DFT results

Task: estimate the PBE+D3(BJ) result for CaH₂O₂ [P-3m1] (under biaxial strain of +4.5% in the (0001) plane).
Answer: softest optical mode frequency at q = 0 (negative if unstable) 227.9 cm-1, average ε∞ 2.697, long-wavelength index of refraction (isotropic average) 1.642 and ne − no -0.092
Experiment gives unstrained CaH2O2 (P-3m1) a refractive index of 1.574 (at 589 nm). Experiment gives unstrained CaH2O2 (portlandite, P-3m1) a size of the birefringence of 0.029 (optically negative).

Task: estimate the r²SCAN result for MgZr₂O₅ [Cmcm].
Answer: effective mass of electrons 1.55 m_e

Task: estimate the LDA result for chromium(III) oxide (Cr₂O₃) [R-3c] (+2.4% shear, axes [11-20] and [1-100]).
Answer: net spin moment 0.00 Bohr magnetons per atom

Q: What does PET-OMat-S (machine-learned potential) give for TiNbMo₂ [C2/m]?
A: The softest optical mode frequency at q = 0 (negative if unstable) is 151.2 cm-1.

Task: estimate the RPBE result for a sheet of Ti2N2FBr (+1.5% biaxial strain in its plane) (remark: doubtful).
Answer: ionization potential 6.43 eV

Q: What does GGA-PBE give for ordered GaP₀.₆As₀.₄ [R3m] ((0001) plane strained biaxially by +2.4%, remaining dimensions unchanged)?
A: The mh* (harmonic average over directions) is 0.100 m_e, the strain-induced change in total energy is 13.19 meV atom⁻¹ and the average of the two in-plane principal stresses (tension taken as positive) is 3.784 GPa.

Task: estimate the GGA-PBEsol result for Sn₃CGe₂ [I-4m2].
Answer: atomic volume 23.8 Å^3/atom

Task: estimate the LDA result for Zr₂TiGeO₈ [Cm] (under biaxial strain of +2% in the (100) plane).
Answer: strain-induced change in total energy 6.953 meV atom⁻¹ and average of the two in-plane principal stresses (tension taken as positive) 4.221 GPa

Q: What does GGA-PBE give for a 2D form of ReSSe?
A: The average distance from each atom to its closest neighbor is 2.450 angstrom, the vertical distance between the top and bottom atoms is 3.426 angstrom, the unit-cell parameter a is 3.126 angstrom and the mean Re-site bond distance (CN = 6) is 2.492 angstrom.

Q: What does PET-OMat-S (machine-learned potential) give for CoNiGe₂ [Pmn2₁]?
A: The ΔEf is -0.26 eV per atom.

Task: estimate the GGA-PBE result for CsScCl₃ [P6₃/mmc].
Answer: atomic volume 30.4 Å^3/atom
Experiment gives it a volume of 28.28 Å³/atom (diffraction).

Q: What does GGA-PBE give for ZrTi3O8 [P-4m2] (-1.2% biaxial strain in the (001) plane)?
A: The strain-induced change in total energy is 3.026 meV atom⁻¹ and the average of the two in-plane principal stresses (tension taken as positive) is -3.083 GPa.

Q: What does GGA-PBE give for CaCdZn₁₀ [P6/mmm] (+1.2% strain applied along the [11-20] axis)?
A: The theoretical band gap is 0.00 eV.

Task: estimate the GGA-PBE result for Ta₃VO₁₀ [Pmm2].
Answer: ΔEf -2.61 eV per atom

Q: What does GGA-PBE give for hafnium silicate (HfSiO₄) [Ima2] (under 3 GPa pressure) (remark: doubtful)?
A: The mh* (harmonic average over directions) is 2.284 m_e.

Q: What does GGA-PBE give for TiMoAl₄ [Amm2]?
A: The density is 4.484 g/cm3, the average distance from each atom to its closest neighbor is 2.678 angstrom, the unit-cell parameter a is 3.966 angstrom, the lattice parameter b is 3.881 angstrom, the c lattice constant is 12.11 angstrom and the mean Mo-site bond distance (CN = 12) is 2.813 angstrom.